Simulation summary

PET-OMat-S (machine-learned potential) predicts that CdSc₂SeTe₃ (space group P1, no. 1) has a G_Hill of 6.45 GPa, a Hill Young's modulus EH of 17.22 GPa, a Poisson's ratio (Voigt–Reuss–Hill average) of 0.334, a polycrystalline longitudinal elastic wave velocity vl of 2.441 km s⁻¹, a vt (polycrystal) of 1.219 km s⁻¹ and a Debye temperature from elastic constants of 123.0 K.
MACE-MPA-0 (machine-learned potential) gives CaLaRu₂Sn₂ (space group P4mm, no. 99) ((001) in-plane biaxial strain of +4.5%, no out-of-plane cell relaxation) (remark: without LO-TO splitting) a highest-frequency Γ mode without LO–TO splitting of 156 1/cm.
r2SCAN+D3(BJ) gives Hf₂ZrS₄Se₂ (space group P3m1, no. 156) a CBM effective mass of 0.60 mₑ.
HSE06+D3(BJ) predicts that beta-SeO2 (space group Pmc21) has a V/N of 14.1 A^3/atom. Experimentally, SeO2 (P42/mbc) has a volume of 14.65 Å³/atom (173 K, diffraction).
hybrid DFT (HSE06) gives Na₂BiInS₄ (space group P2/m, no. 10) a computed min. direct gap of 2.705 eV and a hole eff. mass (directional harmonic avg.) of 0.813 mₑ.
rVV10 predicts that Zr₃Rh₂In₃ (space group P-62m, no. 189) (remark: doubtful: it includes the strain energy of another functional's geometry) has a ΔEf of -0.54 eV/atom.
LDA (VWN) gives Ca₂LaTaO₆ (space group R-3, no. 148) (under 10 GPa) a computed energy gap of 3.66 eV.
DFT (PBEsol) gives Hf₄ZnSnO₂ (space group P-6m2, no. 187) a bulk modulus of 144 GPa.
hybrid DFT (HSE06) predicts that In₂CO (space group I-42d, no. 122) has a ΔEf of -0.16 eV/atom.
mTASK gives ordered Mg₀.₂Zn₀.₈Se₀.₈Te₀.₂ (space group Cm, no. 8) a computed min. direct gap of 2.951 eV.
BEEF-vdW predicts that CsRb2KH4 (space group Cmmm) has a V/N of 28.8 A^3/atom.
LAK gives VGe (space group P2₁3, no. 198) (lattice parameters set to TaGe values) a computed energy gap of 0.00 eV.